We ran r2SCAN-L on molybdenum sulfide (Mo2S3) in P2_1/m and found that its a-axis lattice constant is 6.148 Å, its cell length b is 3.217 Å, its c-axis lattice parameter is 8.724 Å and its unit cell parameter beta is 102.59 deg. We ran PBEsol, Reuss's bound at 300 K, on the crystal relaxed again in that on CeOs4P12 in Im-3 and found that its incompressibility is 186 GPa. In experiments on it, the bulk modulus is 150 GPa (filled skutterudite, LaFe4P12 type, x-ray diffraction). We ran MS2 on C14 HfMn2 and found that its net spin moment is 0.19 Bohr magnetons per atom. We ran PBE+D3 on chalcopyrite CdSiAs2 and found that its a-axis lattice constant is 5.900 Å and its c-axis lattice parameter is 10.910 Å. Experimentally, it has a = 5.884, c = 10.882 Å (chalcopyrite, 298 K). When CdCl2-type CoCl2 in R-3m is calculated with PBE (remark: in its own antiferromagnetic order), the net spin moment is 0.00 Bohr magnetons per atom. We ran r2SCAN0 on samarium oxide (Sm2O3) in C2/m and found that its a-axis lattice constant is 14.176 Å, its cell length b is 3.602 Å, its c-axis lattice parameter is 8.824 Å and its unit cell parameter beta is 99.87 deg. When it is measured, a = 14.16, b = 3.621, c = 8.84 Å (powder X-ray diffraction, on the paper's own axes). When potassium lead chloride (KPb2Cl5) in P2_1/c is calculated with PBEsol (remark: it relaxed far from the starting structure), the theoretical minimum direct band gap is 3.67 eV. In experiments on KPb2Cl5 (P21/c), the band gap is 4.79 eV (monoclinic). We ran BLYP on Ba5(BO3)3F in Pnma and found that its a-axis lattice constant is 7.826 Å, its cell length b is 15.352 Å and its c-axis lattice parameter is 10.452 Å. In experiments on it, a = 7.608, b = 14.83, c = 10.287 Å (orthorhombic, Sr5(BO3)3F type, Pnma setting, X-ray diffraction, on the paper's own axes).